tetragonal Ta5Si3
functional: DFT (LDA)
density of states within about 0.4 eV of the Fermi level: 0.361 states/eV per atom

tetragonal Sr2Zr2Ni3O8 [I4/mmm, #139]
functional: DFT-PBEsol
density of states within about 0.4 eV of the Fermi level: 0.508 states/eV per atom

trigonal WTaSe2Te2 [P3m1, #156]
functional: DFT-r2SCAN
density of states within about 0.4 eV of the Fermi level: 0.385 states/eV per atom

W2C [Pbcn], +1.6% uniaxial strain along [001]
functional: RPBE
density of states within about 0.4 eV of the Fermi level: 0.468 states/eV per atom

tetragonal FeCo6Pt7 [P4/mmm, #123]
functional: DFT-PBE
density of states within about 0.4 eV of the Fermi level: 1.129 states/eV per atom
spin polarisation near the Fermi level: -59.79 %
largest spin moment on one atom: 2.981 μB

hexagonal MgCo6Ge3Si3 [P-6m2, #187], at 3 GPa
functional: DFT-PBE
density of states within about 0.4 eV of the Fermi level: 0.520 states/eV per atom

hexagonal CuMgSe2 [P-6m2, #187], on the lattice of CuMgS2
functional: revPBE+D3(BJ)
density of states within about 0.4 eV of the Fermi level: 0.371 states/eV per atom

trigonal In2NAs [P3m1, #156], -0.75% biaxial strain in the (0001) plane
functional: DFT-PBE
density of states within about 0.4 eV of the Fermi level: 0.160 states/eV per atom
energy relative to the unstrained cell: 1.043 meV/atom
mean in-plane stress, positive in tension: -0.873 GPa

rhombohedral IrAl5 [R-3c, #167]
functional: revPBE
density of states within about 0.4 eV of the Fermi level: 0.420 states/eV per atom

trigonal CoPO4 [P3121, #152]
functional: DFT-PBE
density of states within about 0.4 eV of the Fermi level: 0.414 states/eV per atom
spin polarisation near the Fermi level: -93.65 %
largest spin moment on one atom: 2.722 μB
experiment: CoPO4 (Pnma): ordered moment 3.1 μB (for Co, neutron powder diffraction)

Cu2SSe [P3m1], -0.75% biaxial strain in the (0001) plane
functional: DFT-PBEsol
density of states within about 0.4 eV of the Fermi level: 0.322 states/eV per atom
energy relative to the unstrained cell: 1.231 meV/atom
mean in-plane stress, positive in tension: -1.265 GPa

MnP-type RhGe
functional: DFT-r2SCAN
density of states within about 0.4 eV of the Fermi level: 0.405 states/eV per atom

Ti3C2Ge [P63/mmc], +1.5% biaxial strain in the (0001) plane, other dimensions held
functional: DFT-PBE
density of states within about 0.4 eV of the Fermi level: 0.312 states/eV per atom

monoclinic Hf4AuCuAl6 [C2/m, #12], +1% biaxial strain in the (001) plane, other dimensions held
functional: DFT-PBEsol
density of states within about 0.4 eV of the Fermi level: 0.653 states/eV per atom
energy relative to the unstrained cell: 3.328 meV/atom
mean in-plane stress, positive in tension: 3.231 GPa

Ta4CN [P312], +1.6% biaxial strain in the (11-20) plane
functional: PW91
density of states within about 0.4 eV of the Fermi level: 0.324 states/eV per atom

hexagonal Zr6CoAlSb [P-6, #174]
functional: DFT-PBEsol
density of states within about 0.4 eV of the Fermi level: 0.982 states/eV per atom

orthorhombic PbSi2Ge3 [C222, #21]
functional: DFT-PBE
density of states within about 0.4 eV of the Fermi level: 0.084 states/eV per atom

NbWMo2S8 [Pmm2]
functional: PBE+D3(BJ)
density of states within about 0.4 eV of the Fermi level: 0.229 states/eV per atom

rhombohedral Co3NiSi8 [R-3m, #166], +2% biaxial strain in the (10-10) plane
functional: DFT-PBE
density of states within about 0.4 eV of the Fermi level: 0.291 states/eV per atom
energy relative to the unstrained cell: 8.605 meV/atom
mean in-plane stress, positive in tension: 5.256 GPa

Sn2SSe3 [P-3m1]
functional: r2SCAN+rVV10
density of states within about 0.4 eV of the Fermi level: 0.353 states/eV per atom

monoclinic CoFe [C2/m, #12]
functional: DFT-r2SCAN
density of states within about 0.4 eV of the Fermi level: 0.506 states/eV per atom
spin polarisation near the Fermi level: -52.78 %
largest spin moment on one atom: 2.834 μB
experiment: Fe0.5Co0.5 (alloy): ordered moment 2.9 μB (for Fe, neutron diffraction)

monoclinic Mn2SSe [P21/m, #11], on the lattice of Fe2SSe
functional: DFT-PBE
density of states within about 0.4 eV of the Fermi level: 0.414 states/eV per atom
largest spin moment on one atom: 3.624 μB

monoclinic TaNb3Se8 [P2/m, #10], +1.5% biaxial strain in the (100) plane
functional: DFT-r2SCAN
density of states within about 0.4 eV of the Fermi level: 0.629 states/eV per atom
energy relative to the unstrained cell: 4.558 meV/atom
mean in-plane stress, positive in tension: 2.175 GPa

trigonal Zr3Ta3Al2C4 [P3m1, #156], on the lattice of Ti3Ta3Al2C4
functional: DFT-r2SCAN
density of states within about 0.4 eV of the Fermi level: 0.308 states/eV per atom